Simulation summary

formula  symmetry  system  observed  functional  remark  result
Fe6SnGeC2  No. 123  -  -  PBEsol  -  average volume per atom 10 Å³ per atom
Si5C3  P-43m  -1.5% biaxial strain in the (001) plane  -  non-SCC DFTB (tight binding)  without LO-TO splitting  highest phonon wavenumber at q = 0 (without LO–TO splitting) 755 cm⁻¹
Nb6AlSiC4  P-6m2  -  -  MACE-MPA-0 (machine-learned potential)  -  lowest Γ-point phonon frequency excluding acoustic modes (imaginary reported as negative) 62.47 cm⁻¹
W3S4Se2  -  two-dimensional (2D) nanosheet, in-plane ε_xx = ε_yy = +1.2%  -  GLLB-SC  -  directionally averaged hole effective mass (harmonic mean) 1.773 m_0
Zn4SeS3  P-43m  at 10 GPa  -  rSCAN  -  average volume per atom 18 Å³ per atom
CuSiP2  No. 122  biaxially strained by +1.2% in the (001) plane  -  PBE  -  theoretical bandgap energy 0.0 eV
W2SSe2Te  No. 156  ordering with P3m1 symmetry, 5% of pairs unlike  -  rev-vdW-DF2  -  energy difference ΔE with respect to the P3m1 arrangement having 0% dissimilar-atom pairs 0.713 meV per atom
rutile nickel fluoride  No. 136  -  volume 11.11 Å³/atom (diffraction)  MACE-MPA-0 (machine-learned potential)  -  average volume per atom 11 Å³ per atom
GeSi7C8  No. 156  shear strain of +2.25% between the [1-100] and [0001] directions  -  PBE  -  mean nearest-neighbour (NN) spacing 1.897 Å; minimum first-shell distance around Si 1.882 Å; largest Si–ligand distance in the first coordination shell 1.913 Å
Hg3Zn2SeTe4  No. 160  biaxially strained by -1% in the (0001) plane  -  PBEsol  -  average volume per atom 30 Å³ per atom
K6HgTe4  No. 186  -  -  PBE+D3(BJ)  -  electron effective mass m* 0.28 m_0
CsLaSb2O7  No. 123  -  -  SevenNet-l3i5 (machine-learned potential)  -  average volume per atom 16 Å³ per atom
NbMoS3Se  P3m1  at 6 GPa  -  LDA  doubtful  DOS within ~0.4 eV of E_F 0.360 states/eV per atom
AgW2O6  No. 225  -  -  r2SCAN  doubtful: it includes the strain energy of another functional's geometry  E_f -1.9 eV/atom
In2CS  No. 156  biaxially strained by +2% in the (0001) plane  -  MACE-MPA-0 (machine-learned potential)  -  E_strained − E_unstrained 5.639 meV per atom; direction-averaged in-plane stress σ_ip (positive for tension) 2.071 GPa
FePtNi6  No. 123  uniaxial strain ∥ [001]: +0.75%  -  SevenNet-0 (machine-learned potential)  -  average volume per atom 12 Å³ per atom